Simulation summary

With r2SCAN meta-GGA, we obtain for HfZnGe (P4/nmm, tetragonal) an atomic volume of 16.8 Å³ per atom.

Calculations on Sr₃Pt₃Al₂ (Pnma, orthorhombic) with r2SCAN meta-GGA yield an atomic volume of 24.3 Å³ per atom.

Calculations on NiCu14Sn (Amm2) with r2SCAN meta-GGA yield an atomic volume of 12.0 Å³ per atom.

With r2SCAN+rVV10, we obtain for Sr₅PbS₆ (C2/m, monoclinic) an atomic volume of 27.1 Å³ per atom.

With r2SCAN meta-GGA, we obtain for Hf2Co2Ni (Immm) an atomic volume of 14.7 Å³ per atom.

Calculations on Ra₂AcOsO₆ (Fm3̄m, cubic) with r2SCAN meta-GGA yield an atomic volume of 17.0 Å³ per atom.

With r2SCAN meta-GGA, we obtain for Mn₃FeAl₄ (P4/mmm, tetragonal) an atomic volume of 13.6 Å³ per atom.

With r2SCAN+U, we obtain for K₃U₂NpO₉ (P3̄m1, trigonal) an atomic volume of 15.9 Å³ per atom.

With r2SCAN meta-GGA, we obtain for TaCo₂B (P2₁/c, monoclinic) an atomic volume of 10.7 Å³ per atom.

Calculations on Pd₂CuSn (Pmma, orthorhombic) with r2SCAN meta-GGA yield an atomic volume of 15.4 Å³ per atom.

With r2SCAN meta-GGA, we obtain for Na₂AgRhF₈ (Cmmm, orthorhombic) an atomic volume of 14.0 Å³ per atom.

With r2SCAN meta-GGA, we obtain for Pd7SnAs2 (I4/mmm) an atomic volume of 16.4 Å³ per atom.

With r2SCAN meta-GGA, we obtain for Y₂PtCu₃Ge₄ (P4̄m2, tetragonal) an atomic volume of 17.2 Å³ per atom.

With r2SCAN+rVV10, we obtain for Cs₂HgCl₂F₂ (I4/mmm, tetragonal) an atomic volume of 26.7 Å³ per atom.

With r2SCAN+rVV10, we obtain for Pb₃GeSe₄ (R3m, rhombohedral) an atomic volume of 28.3 Å³ per atom.

With r2SCAN+rVV10, we obtain for CaSnSe₂F (P4/nmm, tetragonal) an atomic volume of 22.2 Å³ per atom.

With r2SCAN+rVV10, we obtain for Ag₂PoBr₈ (C2/m, monoclinic) an atomic volume of 33.4 Å³ per atom.

Calculations on Zn₃(AsO₄)₂ (trizinc diarsenate) (P2₁/c, monoclinic) with r2SCAN meta-GGA yield an atomic volume of 12.3 Å³ per atom. As measured, it has a volume of 11.87 Å³/atom (diffraction).

Calculations on C9H6FNO3S (P-1) with r2SCAN+rVV10 yield an atomic volume of 10.3 Å³ per atom. As measured, it has a volume of 11.53 Å³/atom (298 K, diffraction).

With r2SCAN meta-GGA, we obtain for Li₃PaNp₃S₈ (R3̄m, rhombohedral) an atomic volume of 23.4 Å³ per atom.

Calculations on KSb₄F₁₃ (I4̄, tetragonal) with r2SCAN meta-GGA yield an atomic volume of 16.1 Å³ per atom. As measured, KSb4F13 (I4/m) has a volume of 16.42 Å³/atom (diffraction).

With r2SCAN meta-GGA, we obtain for Ti3CuZn2 (P4/mmm) an atomic volume of 15.0 Å³ per atom.

Calculations on SrAs₃ (strontium triarsenide) (C2/m, monoclinic) with r2SCAN+rVV10 yield an atomic volume of 25.3 Å³ per atom.

Calculations on Pu₂TeF₄ (R3̄m, rhombohedral) with r2SCAN meta-GGA yield an atomic volume of 17.1 Å³ per atom.

With r2SCAN meta-GGA, we obtain for CoAlCr₄S₈ (F4̄3m, cubic) an atomic volume of 17.5 Å³ per atom.

Calculations on C₃₈H₃₂F₂N₂Si₂ (P1̄, triclinic) with r2SCAN+rVV10 yield an atomic volume of 9.6 Å³ per atom.

Calculations on Ba₂AgAu (P2₁/m, monoclinic) with r2SCAN meta-GGA yield an atomic volume of 34.8 Å³ per atom.

Calculations on ScHf2Al3 (Imma) with r2SCAN meta-GGA yield an atomic volume of 18.8 Å³ per atom.

With r2SCAN meta-GGA, we obtain for LiAcHf2N4 (Cmcm) an atomic volume of 12.8 Å³ per atom.

Calculations on C₂H₃CuN₄S (P2₁/c, monoclinic) with r2SCAN+rVV10 yield an atomic volume of 10.6 Å³ per atom. In the lab, C2H3CuN4S (P21/c) shows a volume of 10.87 Å³/atom (293 K, diffraction).

With r2SCAN+rVV10, we obtain for C4H7O2N (P21) an atomic volume of 8.1 Å³ per atom. Measurements on it find a volume of 8.71 Å³/atom (295 K, diffraction).

Calculations on Ra₂Zn₂Sb₂O (P6₃/mmc, hexagonal) with r2SCAN+rVV10 yield an atomic volume of 27.6 Å³ per atom.